DFT results

compound	space group	system	method	remark	net moment [μB per atom]	measured
Heusler Co2MnGa	Fm-3m	-	GGA-PBEsol	-	1.02	saturation moment per atom 1.035 μB (5 K, magnetometry)
Pb3Fe2Mn4Ge3	Pmmm	m/n superlattice, m = 1, n = 1	GGA-PBEsol	-	0.95	-
Cu2CrSbTe4	R-3m	1 + 1 superlattice	DFT-LDA	-	0.38	-
FeVMnSi	Pmm2	m/n superlattice, m = 4, n = 4	GGA-PBEsol	doubtful	0.48	-
IrCoGe	P4/nmm	-	MS2	doubtful: the cells may be in different spin or electronic states, so their differences needn't come from the stated change	0.62	-
FeNb2	I4/mmm	-	HSE06 hybrid DFT	-	0.28	-
TaRuCoAl	F-43m	-	optB88-vdW	-	0.23	-
GaInFe4	P-3m1	m/n superlattice, m = 1, n = 1	GGA-PBEsol	-	1.49	-
Fe2PrLaGe6	Pmn21	m/n superlattice, m = 2, n = 2	r2SCAN meta-GGA	-	0.34	-
IrFeTi2	Fm-3m	-	GGA-PBEsol	-	0.19	-
MnRb2Br2Cl2	I4/mmm	m/n superlattice, m = 1, n = 1	PBEsol+SOC	not the ground state	0.71	-
Mn2SSe2	-	2D form, bilayer, parallel stacking, Se over Se	HSE06 hybrid DFT	-	1.60	-
D03 triiron aluminide	-	-	LDA (VWN)	-	1.35	saturation moment per atom 1.3 μB
RhNiCs2S4	P2/m	m/n superlattice, m = 3, n = 3	HISS	-	0.12	-
Pt2CoFe3	P2/m	-	vdW-DF2	-	1.72	-
Fe2Co4AlGa	P4/nmm	2 + 2 superlattice	WC	-	1.24	-
GaNiPdPt	Pmmm	-	PBEsol+SOC	-	0.10	-
CdAlFe6	Pm-3	m/n superlattice, m = 1, n = 1	optPBE-vdW	-	1.67	-
KRbFe4Se4	P4/nmm	m/n superlattice, m = 2, n = 2	SOGGA	-	1.16	-
GaAlFe2Mn4	Pmmm	m/n superlattice, m = 2, n = 2	HSE06 hybrid DFT	-	2.34	-
CoMg2Ba	Cmcm	-	LDA (VWN)	-	0.00	-
FeCl2 (iron dichloride)	-	2D form, bilayer, 0° twist, Cl over deeper-lying Cl	r²SCAN+rVV10	-	1.33	-
RuMnAs4	P2/m	-	HSE06 hybrid DFT	-	0.40	-
CrSCl (chromium thiochloride)	-	2D form, two monolayers in the same orientation, chlorine above chromium	rVV10	-	1.00	-